With CHGNet 0.3.0+D3(BJ) (machine-learned potential), we obtain for GeSiN$_2$O [Cm, monoclinic] a volume per atom of 12.6 A^3/atom.
Calculations on Sc$_2$InAlN$_4$ [R$\bar{3}$m, rhombohedral] with PET-OMat-S (machine-learned potential) yield a volume per atom of 11.1 A^3/atom.
With SevenNet-0 (machine-learned potential), we obtain for Sc$_3$GaH$_{12}$ [R$\bar{3}$m, rhombohedral] a volume per atom of 15.1 A^3/atom.
With MACE-MPA-0 (machine-learned potential), we obtain for La$_4$Hf$_3$O$_{12}$ [R$\bar{3}$, rhombohedral] a volume per atom of 13.8 A^3/atom.
With PET-MAD-S 1.6 (machine-learned potential), we obtain for ZrSi$_3$C$_2$Ge$_2$ [Pmm2, orthorhombic] a volume per atom of 16.1 A^3/atom.
Calculations on zinc-blende cadmium(II) telluride with DFT-PBEsol yield a volume per atom of 34.2 A^3/atom. Measurements on it find a volume of 34.01 Å³/atom (diffraction).
With DFT-PBE, we obtain for SrCoNi4As3 [Cmcm] a volume per atom of 15.2 A^3/atom.
Calculations on B2 TiCo with WC (remark: doubtful: the cell isn't fully relaxed) yield a volume per atom of 12.7 A^3/atom.
With DFT (r2SCAN), we obtain for VWN$_2$ [Pmn2$_1$, orthorhombic] a volume per atom of 11.3 A^3/atom.
Calculations on Ta2O5 [Pmmn] (-0.75% uniaxial strain along [010]) with PET-OMAD-S (machine-learned potential) (remark: doubtful) yield a volume per atom of 13.7 A^3/atom. In the lab, unstrained Ta2O5 (Pmmm) shows a volume of 12.73 Å³/atom (diffraction).
Calculations on titanium disulphide (TiS$_2$) [P4$_2$/nmc, tetragonal] (under 4 GPa pressure) with DFT-PBE yield a volume per atom of 17.6 A^3/atom. Experimentally, TiS2 (C2/m) at ambient pressure has a volume of 39.12 Å³/atom (diffraction).
With GFN1-xTB (tight binding), we obtain for Al2PAs [Cm] a volume per atom of 21.5 A^3/atom.
With DFT-PBEsol, we obtain for HScO2 [Pa-3] a volume per atom of 8.7 A^3/atom.
With DFT-PBE, we obtain for BiGaO$_3$ [I4/mcm, tetragonal] (under 9 GPa pressure) a volume per atom of 11.4 A^3/atom.
With DFT-PBE, we obtain for PtCoNi$_2$Ge$_2$Si$_2$ [Pm, monoclinic] (-0.5% isotropic strain within the (010) plane) a volume per atom of 13.6 A^3/atom.
With DFT (r2SCAN), we obtain for SnHgSeTe [Pmm2] (+1.5% uniaxial strain along [010]) a volume per atom of 29.3 A^3/atom.
With DFT-PBE, we obtain for h-TiAl$_2$ (-1.2% isotropic strain within the (001) plane) a volume per atom of 15.7 A^3/atom. When unstrained TiAl2 (Cmmm) is measured, the volume is 16.09 Å³/atom (diffraction).
Calculations on ordered Sb$_2$S$_{1.5}$Se$_{1.5}$ [P2/m, monoclinic] with r2SCAN+rVV10 yield a volume per atom of 26.2 A^3/atom.
With PET-MAD-S 1.6 (machine-learned potential), we obtain for WCu [P4/nmm, tetragonal] a volume per atom of 14.1 A^3/atom.
Calculations on PbMn3V4O12 [Im-3] with MACE-MPA-0 (machine-learned potential) yield a volume per atom of 10.9 A^3/atom.
Calculations on HfTiN [Pmn2$_1$, orthorhombic] (uniaxial strain ε = +1.2% along [010]) with DFT-PBE yield a volume per atom of 14.0 A^3/atom.
Calculations on CuFePt$_2$F$_{12}$ [P$\bar{1}$, triclinic] with DFT-PBEsol yield a volume per atom of 12.8 A^3/atom.
Calculations on MgZnTe2 [P3m1] with SevenNet-l3i5 (machine-learned potential) yield a volume per atom of 32.1 A^3/atom.
Calculations on RuZr$_3$Ni$_2$Si$_3$ [P3m1, trigonal] with r2SCAN+rVV10 yield a volume per atom of 17.0 A^3/atom.